{"formula": "AlSiTe₃", "sg": "C2/m", "xc": "DSH", "computed direct gap Eg,dir [eV]": 1.889}
{"formula": "B2PAs", "sg": "I-42d", "case": "-4.5% uniaxial strain along [110]", "xc": "GFN1-xTB (tight binding)", "computed direct gap Eg,dir [eV]": 1.336}
{"formula": "PbCaSeO₆", "sg": "P312", "xc": "evGW0@PBEsol", "computed direct gap Eg,dir [eV]": 3.528}
{"formula": "MgCN₂", "sg": "P6₃/mmc", "xc": "B3LYP", "computed direct gap Eg,dir [eV]": 5.792}
{"formula": "B₄P₃N", "sg": "Imm2", "case": "+1% biaxial strain in the (010) plane", "xc": "GW (G₀W₀@HSE06)", "computed direct gap Eg,dir [eV]": 1.491}
{"formula": "Al₂CO", "sg": "P4̄m2", "case": "+1.5% biaxial strain in the (001) plane", "xc": "HSE06 hybrid DFT", "computed direct gap Eg,dir [eV]": 2.502}
{"formula": "hafnon (HfSiO₄)", "case": "at 20 GPa", "xc": "DFT (PBEsol)", "computed direct gap Eg,dir [eV]": 6.203}
{"formula": "TiHfPb₂O₆", "sg": "Imm2", "case": "at 4 GPa", "xc": "HISS+SOC", "computed direct gap Eg,dir [eV]": 3.720}
{"formula": "Sn₂Lu₂O₇", "sg": "C2/m", "xc": "HSE06 hybrid DFT", "computed direct gap Eg,dir [eV]": 4.504, "hole effective mass (harmonic mean over directions) [m_e]": 1.921, "G_VRH [GPa]": 41.63, "Hill-averaged Young's modulus [GPa]": 112.4, "Poisson's ratio νH in the Hill approximation": 0.350, "longitudinal wave speed cL in a polycrystal [km s⁻¹]": 5.160}
{"formula": "GeSiC₂", "sg": "P4̄m2", "case": "+3% biaxial strain in the (001) plane", "xc": "TASK", "computed direct gap Eg,dir [eV]": 2.362}
{"formula": "GaAlBaB₂O₇", "sg": "R3", "case": "+2.4% uniaxial strain along [11-20], other dimensions held", "xc": "DFT-LDA", "computed direct gap Eg,dir [eV]": 4.242}
{"formula": "Al₃AgAs₂Te₂", "sg": "P4̄m2", "case": "+0.8% biaxial strain in the (100) plane", "xc": "HSE06 hybrid DFT", "computed direct gap Eg,dir [eV]": 1.637}
{"formula": "Ag₂CaS₂", "sg": "P3̄m1", "xc": "PBEsol+D3(BJ)", "computed direct gap Eg,dir [eV]": 0.993}
{"formula": "α-Ga₂O₃", "case": "+3% biaxial strain in the (10-10) plane", "xc": "HSEsol", "computed direct gap Eg,dir [eV]": 4.121, "experiment": "unstrained Ga2O3 (corundum, R-3c): smallest direct gap = 5.32 eV"}
{"formula": "Sr₂Li₃NaSe₄", "sg": "Cm", "xc": "DFT-LDA", "computed direct gap Eg,dir [eV]": 3.005}
{"formula": "AcScTeO6", "sg": "P312", "xc": "HSE06 hybrid DFT", "computed direct gap Eg,dir [eV]": 4.878}
{"formula": "K3HCl2", "sg": "P-3m1", "xc": "M05", "computed direct gap Eg,dir [eV]": 6.196}
{"formula": "HgCd₂SeTe₂", "sg": "Cm", "xc": "HSE12s", "computed direct gap Eg,dir [eV]": 0.920}
{"formula": "TaN", "sg": "I4₁md", "case": "+0.8% biaxial strain in the (001) plane", "xc": "r2SCAN meta-GGA", "computed direct gap Eg,dir [eV]": 0.973}
{"formula": "Hg₄MgSeTe₄", "sg": "Imm2", "case": "at 1 GPa", "xc": "HSE06 hybrid DFT", "computed direct gap Eg,dir [eV]": 0.388}
{"formula": "AlIrTaLi", "sg": "F4̄3m", "xc": "DFT-LDA", "computed direct gap Eg,dir [eV]": 1.230}
{"formula": "CaTiF6", "sg": "Fm-3m", "xc": "MGGAC", "computed direct gap Eg,dir [eV]": 5.675}
{"formula": "CuFr₅O₂Se", "sg": "P4/mmm", "case": "on the lattice of Fr5CuO2Po", "xc": "N12-SX", "computed direct gap Eg,dir [eV]": 1.489}
{"formula": "GaBP2", "sg": "P-4m2", "xc": "HSE06 hybrid DFT", "computed direct gap Eg,dir [eV]": 1.484}
{"formula": "Mg₂SrTeO₆", "sg": "R3̄", "case": "at 7.5 GPa", "xc": "HSE06 hybrid DFT", "computed direct gap Eg,dir [eV]": 5.804}
{"formula": "Sr2PbO4", "sg": "I4/mmm", "case": "on the lattice of Sr2GeO4", "xc": "RS-DDH+SOC", "computed direct gap Eg,dir [eV]": 5.692, "experiment": "Sr2PbO4 (Pbam): optical gap = 1.75 eV (roughly, at room temperature, by diffuse reflectance, on a powder)"}
{"formula": "Ba3La4O9", "sg": "R32", "xc": "HSE06 hybrid DFT", "computed direct gap Eg,dir [eV]": 4.390}
{"formula": "GaAgMgTe₃", "sg": "Cm", "xc": "HSE06 hybrid DFT", "computed direct gap Eg,dir [eV]": 1.058}
{"formula": "HgBaO₂", "sg": "P6₃/mmc", "xc": "vdW-DF2", "computed direct gap Eg,dir [eV]": 2.047}
{"formula": "CsLi2RhCl6", "sg": "R-3", "xc": "DD-RSH-CAM", "computed direct gap Eg,dir [eV]": 6.487}
{"formula": "In₂Te₅", "sg": "I4/m", "case": "-1.5% biaxial strain in the (001) plane", "xc": "mBJ", "computed direct gap Eg,dir [eV]": 1.429}
{"formula": "Ti₄HfS₁₀", "sg": "C2/m", "case": "+1.6% biaxial strain in the (001) plane", "xc": "HSE06 hybrid DFT", "computed direct gap Eg,dir [eV]": 1.012}